First-principles data

MgZn4S5 (R3m)
functional: HSE
mean atomic volume: 20.5 Å3/atom

Cr2SrC2 (I4/mmm), under biaxial strain of +1% in the (001) plane
functional: r²SCAN
mean atomic volume: 14.7 Å3/atom

Bi2O2Se (I4/mmm), under biaxial strain of -3% in the (110) plane
functional: WC
mean atomic volume: 17.5 Å3/atom
measured: unstrained Bi2O2Se (I4/mmm): volume = 18.49 Å³/atom (diffraction)

Al4Ru5W (P4/mmm)
functional: TPSS
mean atomic volume: 13.7 Å3/atom